| compound | theory | E_form [eV atom⁻¹] | experiment |
|---|---|---|---|
| auricupride (Cu3Au) | LDA | -0.05 | formation enthalpy = -28.45 kJ/mol, or -0.07372 eV/atom (quoted from Orr) |